Computed values

| Compound | Space group | Case | Theory | Remark | Result | experimental value |
|---|---|---|---|---|---|---|
| tetragonal VO | I-4m2 | - | HISS | - | maximum atom-resolved spin moment 1.893 μ_B | - |
| orthorhombic Co4Nb3B5C2 | Cmcm | - | GGA-PBE | - | maximum atom-resolved spin moment 0.000 μ_B | - |
| monoclinic VBaAs2O8 | C2/m | under 10 GPa | HSE | - | maximum atom-resolved spin moment 0.976 μ_B | - |
| monoclinic CrScMg2O6 | C2/m | in the unit cell of Mg2ScMoO6 | r²SCAN | - | maximum atom-resolved spin moment 1.427 μ_B | - |
| tetragonal MnMgSe2 | P-4m2 | under 3 GPa | HSE | - | maximum atom-resolved spin moment 4.465 μ_B | - |
| rhombohedral PuO | R-3m | uniaxial strain ∥ [1-100]: +0.8% | GGA-PBEsol | - | maximum atom-resolved spin moment 4.223 μ_B; elastic strain energy 0.738 meV atom⁻¹; uniaxial tensile stress (negative in compression) 1.631 GPa | - |
| trigonal VHf4S8Te2 | P3m1 | - | HSE03 | - | maximum atom-resolved spin moment 1.752 μ_B | - |
| WCo4Al | F-43m | - | vdW-DF-cx | doubtful | maximum atom-resolved spin moment 0.271 μ_B | - |
| orthorhombic PuNa3O4 | Fmmm | - | PBEsol+SOC | - | maximum atom-resolved spin moment 2.825 μ_B; largest absolute orbital contribution to an atom's magnetic moment 1.656 μ_B | - |
| double perovskite TbNaCs2Cl6 | - | - | HSE | - | maximum atom-resolved spin moment 5.968 μ_B | - |
| FeV2TeO5 | Cm | - | HSE | - | maximum atom-resolved spin moment 2.401 μ_B | - |
| rhombohedral ErRbS2 | R-3m | under 2 GPa | SOGGA | - | maximum atom-resolved spin moment 2.723 μ_B | - |
| Rb2CoF6 | Fm-3m | on the lattice of Cs2CoF6 | HSE | - | maximum atom-resolved spin moment 1.012 μ_B | - |
| monoclinic CrMgF5 | C2/c | parallel magnetic moments | r2SCANh | - | maximum atom-resolved spin moment 2.854 μ_B | - |
| CoC4N2H4Cl2 | Cmmm | - | HISS | - | maximum atom-resolved spin moment 0.902 μ_B | - |
| Pb2FeTaO6 | Pmm2 | +2% uniaxial strain along [001], other dimensions held | HSE12s | not the ground state | maximum atom-resolved spin moment 4.315 μ_B | unstrained Pb2FeTaO6 (alloy, R3m): ordered moment 3.08 μB (for Fe, 10 K, neutron powder diffraction) |
| rhombohedral FeLiSe2 | R-3m | - | HSE | - | maximum atom-resolved spin moment 3.913 μ_B | - |
| rhombohedral CoMg3O6 | R-3 | in the unit cell of Mg3IrO6 | HSE | - | maximum atom-resolved spin moment 2.288 μ_B | - |
| monoclinic RhSeSO8 | Cm | under 2 GPa | vdW-DF-C09 | - | maximum atom-resolved spin moment 0.505 μ_B | - |
| rhombohedral SnMnTl4F12 | R-3m | (0001) in-plane biaxial strain of +1% | optB88-vdW | - | maximum atom-resolved spin moment 2.641 μ_B | - |
| tetragonal MnNaAsO4 | I-4 | parallel magnetic moments | PBEsol+SOC | - | maximum atom-resolved spin moment 4.324 μ_B; largest absolute orbital contribution to an atom's magnetic moment 0.001 μ_B | - |
| monoclinic CrNbSe5 | P2_1/m | - | HSE12s | - | maximum atom-resolved spin moment 3.182 μ_B | - |
| monoclinic MnTeO3 | P2_1/c | - | r²SCAN | not the ground state | maximum atom-resolved spin moment 4.492 μ_B | - |
| orthorhombic CrTiHf2N4 | Pmm2 | (100) in-plane biaxial strain of +1.6% | HSE | - | maximum atom-resolved spin moment 3.106 μ_B | - |
| KNdO2 | R-3m | - | r²SCAN | - | maximum atom-resolved spin moment 2.677 μ_B | - |
| triclinic FeS6F2 | P-1 | AFM stacking of FM (001) layers | r2SCAN+rVV10 | - | maximum atom-resolved spin moment 3.623 μ_B; E − EFM (reference started ferromagnetic) -0.99 meV per Fe atom | - |
| trigonal Nb2FePb3O9 | P-3m1 | in the unit cell of Ba3FeNb2O9 | HSE | - | maximum atom-resolved spin moment 3.631 μ_B | - |
| NpSO5 | - | two-dimensional crystal, in-plane εxx = εyy = +1.2% | GGA-PBEsol | - | maximum atom-resolved spin moment 0.768 μ_B; elastic strain energy 1.223 meV atom⁻¹; mean normal membrane stress (tension positive) 0.557 N/m | - |
| orthorhombic MnCuCs2I5Cl | Fmm2 | spin spiral, turn angle 120° | r²SCAN | - | maximum atom-resolved spin moment 3.935 μ_B; energy difference ΔE with respect to the FM-initialised solution 12.00 meV per Mn atom | - |
| triclinic FeAgClBr3 | P1 | - | r²SCAN | - | maximum atom-resolved spin moment 3.804 μ_B | - |
| tetragonal FeCs2BrF6 | I4/mmm | AFM stacking of FM (001) layers | GGA-PBEsol | - | maximum atom-resolved spin moment 4.045 μ_B; E − EFM (reference started ferromagnetic) -2.91 meV per Fe atom | - |
| trigonal Mn2BaF6 | P-31m | - | HSE | - | maximum atom-resolved spin moment 4.641 μ_B | - |